First-principles data

Cd5ZnSeTe5 (space group Cm), phosphorus substitutional on tellurium (PTe) (site 1 of 5), 1 in 15 | GAM | calculated widest gap near the Fermi level 0.643 eV | calculated gap between filled and empty levels 0.000 eV
Al8P3As4Sb (space group Pm), neutral antimony vacancy (VSb), 64-atom cell | HSE | calculated widest gap near the Fermi level 0.703 eV | calculated gap between filled and empty levels 0.575 eV | net spin moment of the cell 1 μB | largest spin moment on one atom 0.092 μB
Ba2MgUO6 (space group Fm-3m), indium substitutional on magnesium (InMg), 1 in 4 | HSE | calculated widest gap near the Fermi level 1.958 eV | calculated gap between filled and empty levels 1.178 eV | net spin moment of the cell 1 μB | largest spin moment on one atom 1.061 μB
Hf2SnSe5Te (space group Cm), neutral tin-on-hafnium antisite defect (SnHf) (next to 5 Se and 1 Te), 27-atom cell | TASK | calculated widest gap near the Fermi level 0.328 eV | calculated gap between filled and empty levels 0.328 eV
RaBiO2I (space group C2/c), F substituting for O, 1 in 12 | CAM-B3LYP (remark: doubtful) | calculated widest gap near the Fermi level 4.253 eV
HgZnTe2 (space group P2), Au substituting for Hg (site 1 of 2), 1 in 6 | HSE | calculated widest gap near the Fermi level 0.799 eV | calculated gap between filled and empty levels 0.000 eV
FrBe2BO3F2 (space group R32), nitrogen substitutional on oxygen (NO), 1 in 12 | r²SCAN+D3(BJ)-ATM | calculated widest gap near the Fermi level 3.191 eV | calculated gap between filled and empty levels 2.414 eV
Zn8SSe7 (space group R3m) | r²SCAN+D3(BJ)-ATM | calculated widest gap near the Fermi level 1.924 eV | calculated gap between filled and empty levels 1.924 eV
thallous bromide (space group P63/mmc) | GW (G₀W₀@r²SCAN) | calculated widest gap near the Fermi level 3.386 eV | calculated gap between filled and empty levels 3.386 eV; vs experimental value: TlBr (CsCl type, Pm-3m): band gap 2.68 eV
Cd5S3Se2 (space group Imm2), neutral S vacancy (site 2 of 2), 30-atom cell | HSE | calculated widest gap near the Fermi level 2.142 eV | calculated gap between filled and empty levels 2.142 eV
SrN6 (space group Fddd), neutral oxygen interstitial (O_i), 56-atom cell | PBE0 | calculated widest gap near the Fermi level 4.613 eV | calculated gap between filled and empty levels 4.613 eV
CsRb3Cu2P2 (space group Pm), barium substitutional on cesium (BaCs), 1 in 4 | mBEEF | calculated widest gap near the Fermi level 1.391 eV | calculated gap between filled and empty levels 0.000 eV
thortveitite (scandium pyrosilicate) | HSE12 | calculated widest gap near the Fermi level 7.009 eV | calculated gap between filled and empty levels 7.009 eV
KAu2PSe4 (space group I222), antimony substitutional on phosphorus (SbP), 1 in 4 | GW (G₀W₀@r²SCAN) | calculated widest gap near the Fermi level 1.679 eV | calculated gap between filled and empty levels 1.679 eV
NaRaIrH6 (space group F-43m), neutral oxygen interstitial (O_i), 36-atom cell | HSE | calculated widest gap near the Fermi level 2.120 eV | calculated gap between filled and empty levels 0.497 eV | net spin moment of the cell 2 μB | largest spin moment on one atom 1.343 μB
Ge3Si7 (space group I-4m2), carbon substitutional on germanium (CGe) (next to 4 Ge), 1 in 9 | HSE | calculated widest gap near the Fermi level 1.065 eV | calculated gap between filled and empty levels 1.065 eV; vs experimental value: Si0.70Ge0.30 (alloy, amorphous): optical gap 1.5 eV (film, hydrogenated amorphous alloy)
Mg3Cd4ZnO8 (space group Pmm2), neutral oxygen vacancy (VO) (next to 1 Cd and 5 Mg), 32-atom cell | HSE | calculated widest gap near the Fermi level 0.785 eV | calculated gap between filled and empty levels 0.785 eV
Cd7ZnSe5Te3 (space group Pm), As substituting for Se (site 2 of 5), 1 in 10 | EV93 (remark: doubtful) | calculated widest gap near the Fermi level 0.765 eV
HgTeSe2 (space group C2/m), neutral mercury-on-tellurium antisite defect (HgTe), 36-atom cell | HSE06+D3(BJ) | calculated widest gap near the Fermi level 0.921 eV | calculated gap between filled and empty levels 0.921 eV
InGaAl4Sb6 (space group Pm), neutral indium-on-antimony antisite defect (InSb) (site 6 of 6), 48-atom cell | mBJ | calculated widest gap near the Fermi level 0.857 eV | calculated gap between filled and empty levels 0.000 eV
titania-II (space group Pbcn), phosphorus substitutional on titanium (PTi), 1 in 16 | HSE | calculated widest gap near the Fermi level 3.820 eV | calculated gap between filled and empty levels 0.000 eV; vs experimental value: TiO2 (Pbcn): band gap 3.18 eV (powder, nanostructure, valence-loss EELS and UV-VIS diffuse reflectance)
SrPbCdO2Cl2 (space group Cm) | HISS | calculated widest gap near the Fermi level 4.472 eV | calculated gap between filled and empty levels 4.472 eV
K2B2ZrO6 (space group R-3m), calcium substitutional on potassium (CaK), 1 in 8 | HSE | calculated widest gap near the Fermi level 4.674 eV | calculated gap between filled and empty levels 0.646 eV | net spin moment of the cell 1 μB | largest spin moment on one atom 0.653 μB
WMoS2Te2 (space group Pm), neutral sulfur-on-tellurium antisite defect (STe) (site 4 of 4), 24-atom cell | GW (G₀W₀@r²SCAN) | calculated widest gap near the Fermi level 0.964 eV | calculated gap between filled and empty levels 0.964 eV
Hf3SnSSe7 (space group P3m1) | optB86b-vdW | calculated widest gap near the Fermi level 0.409 eV | calculated gap between filled and empty levels 0.409 eV
gadolinium orthoaluminate perovskite (space group Pnma) | HSE | calculated widest gap near the Fermi level 6.657 eV | calculated gap between filled and empty levels 6.657 eV | largest spin moment on one atom 6.938 μB; vs experimental value: optical gap 7.08 eV (host exciton energy), ordered moment 6.1 μB (for Gd, below 0.83 of the Néel temperature, neutron diffraction)
YSc5AlN7 (space group Cm), phosphorus substitutional on nitrogen (PN) (site 2 of 7), 1 in 14 | SCAN+rVV10 | calculated widest gap near the Fermi level 0.541 eV | calculated gap between filled and empty levels 0.541 eV
chalcopyrite magnesium silicon diphosphide (space group I-42d) | HSE | calculated widest gap near the Fermi level 2.016 eV | calculated gap between filled and empty levels 2.016 eV; vs experimental value: band gap 2.03 eV (chalcopyrite, 298 K, pseudodirect, E perpendicular to c, photoconductivity)
stillwellite-type barium borophosphate, fluorine substitutional on oxygen (FO) (next to 1 B and 1 P), 1 in 15 | HSE12 | calculated widest gap near the Fermi level 3.905 eV | calculated gap between filled and empty levels 3.228 eV | net spin moment of the cell 1 μB | largest spin moment on one atom 0.317 μB
Ga7As5Sb2 (space group Imm2), neutral antimony-on-arsenic antisite defect (SbAs) (site 3 of 3), 28-atom cell | HSE | calculated widest gap near the Fermi level 0.749 eV | calculated gap between filled and empty levels 0.749 eV
Ge8SSe2Te5 (space group Pm) | GLLB-SC | calculated widest gap near the Fermi level 0.670 eV | calculated gap between filled and empty levels 0.670 eV
Ca2Al2Se5 (space group P-3m1), tellurium substitutional on selenium (TeSe) (6-fold site), 1 in 20 | DD-r²SCANH | calculated widest gap near the Fermi level 2.034 eV | calculated gap between filled and empty levels 2.034 eV